DFT results

| formula | symmetry | case | method | remark | atomic volume [Å³ per atom] | observed |
|---|---|---|---|---|---|---|
| InGaZnO₄ | R3m, No. 160 | -2% uniaxial deformation along [112̄0] | DFT-PBEsol | - | 11.6 | - |
| CdZn3Se2Te2 | Pm | - | r2SCAN+D4 | - | 26.7 | - |
| Sn3SiGe4 | P3m1 | -1.5% biaxial strain in the (11-20) plane | GFN1-xTB (tight binding) | - | 27.0 | - |
| WCo3PtNi3 | P-4m2 | +2% uniaxial strain along [110] | DFT (r2SCAN) | - | 12.0 | - |
| MgZnO2 | P3m1 | +1.6% biaxial strain in the (0001) plane | PBE+D3(BJ) | - | 12.1 | - |
| TiW | Pm3̄m, No. 221 | - | DFT (r2SCAN) | - | 15.9 | - |
| PtCd₂ | Fm3̄m, No. 225 | - | DFT-PBE | - | 22.5 | - |
| SnGe | Fmmm | +1.5% biaxial strain in the (001) plane | MACE-MPA-0 (machine-learned potential) | - | 24.0 | - |
| Li₅V₆O₁₂ | P1̄, No. 2 | - | PBE+U | - | 9.9 | - |
| cubic BaZrO3 | Pm-3m | at 5 GPa | DFT (r2SCAN) | - | 14.4 | BaZrO3 (Pm-3m) at ambient pressure: volume = 14.73 Å³/atom (diffraction) |
| Al₄PSb₃ | Pmm2, No. 25 | - | DFT-PBEsol | - | 26.8 | - |
| CdHgS₂ | P3m1, No. 156 | ε_biax = +0.8% in the (101̄0) plane | DFT (LDA) | - | 24.8 | - |
| Pb₂ZnReO₆ | Fm3̄m, No. 225 | - | DFT-PBEsol | doubtful | 12.5 | - |
| WMoS₄ | P6̄m2, No. 187 | +1% uniaxial deformation along [112̄0] | GFN1-xTB (tight binding) | doubtful: it relaxed to a cell whose proportions differ from the given one's by over 8% | 17.4 | - |
| Pt4GeSi3 | Pm | -2.4% uniaxial strain along [100] | DFT-PBEsol | - | 15.1 | - |
| Cd₂SSe | Pmc2₁, No. 26 | - | Stillinger-Weber (force field) | - | 26.2 | - |